simple cubic phosphorus (P = 10 GPa) was studied in r2SCAN+D3(BJ), where its V/N equals 13 A^3/atom. In the lab, P (Cmce) at ambient pressure shows a volume of 19.03 Å³/atom (293 K, diffraction).